First-principles data

CaMg3P2N6 (space group P1) was studied in PET-OMat-S (machine-learned potential) (remark: without LO-TO splitting), where its top zone-centre optical mode equals 983 cm⁻¹.

Ge2TiCl8 (space group C2/m) was studied in TASK, where its hole conductivity effective mass (directional harmonic mean) equals 0.667 m₀.

Within EAM (force field), D022 TaNi3 (space group I4/mmm) (+2.4% biaxial strain in the (100) plane) is found to have a mean atomic volume of 12 Å3/atom. As measured, unstrained TaNi3 (I4/mmm) has a volume of 12.26 Å³/atom (diffraction).

Within r2SCAN, In3GaP3As (space group Cm) (+2.4% biaxial strain in the (001) plane) (remark: without LO-TO splitting) is found to have a top zone-centre optical mode of 332 cm⁻¹.

Cd2Hg3ZnS6 (space group Cm) was studied in r2SCAN, where its hole conductivity effective mass (directional harmonic mean) equals 0.257 m₀.

Within r2SCAN, AcZn2PN4 (space group I-42m) (+2.25% biaxial strain in the (100) plane, other dimensions held) is found to have an εs of 18.

Within PBEsol, Sr2LuAsO6 (space group Fm-3m) is found to have a me* of 0.36 m₀.

Within r2SCAN, Ge2BiSbTe5 (space group Cm) is found to have a formation energy of -0.1 eV per atom.